First-principles data

crystal	space group	system	functional	remark	highest zone-center phonon [cm-1]	expt.
wurtzite AlAs	No. 186	(0001) in-plane biaxial strain of +1%	PBE+D3(BJ)	without LO-TO splitting	360	unstrained AlAs (zinc blende, F-43m): highest zone-centre phonon 363 cm⁻¹ (Raman)
orthorhombic W2MoSi6	No. 21	(100) in-plane biaxial strain of -2.4%	PET-OMat-S (machine-learned potential)	without LO-TO splitting	447	-
tetragonal Al2PAs	No. 115	lattice parameters set to Ga2PAs values	GFN1-xTB (tight binding)	without LO-TO splitting	333	-
half-Heusler MgCuSb	No. 216	(001) in-plane biaxial strain of -1.5%	PBEsol	without LO-TO splitting	231	-
trigonal Cd2SeTe	No. 156	(0001) in-plane biaxial strain of +0.8%	PET-OMat-S (machine-learned potential)	without LO-TO splitting	162	-
rock-salt NbC	Fm-3m	+2.25% biaxial strain in the (001) plane	PET-OMat-S (machine-learned potential)	without LO-TO splitting	510	unstrained NbC (Fm-3m): zone-centre TO phonon 17 THz, or 567 cm⁻¹ (zone-centre optical mode, TO and LO not distinguished)
monoclinic P4SeS5	No. 8	external pressure of 2 GPa	PET-MAD-S 1.6+D3(BJ) (machine-learned potential)	without LO-TO splitting	456	-
CaF2-type CoSi2	-	(001) in-plane biaxial strain of +1%	GFN1-xTB (tight binding)	without LO-TO splitting	333	-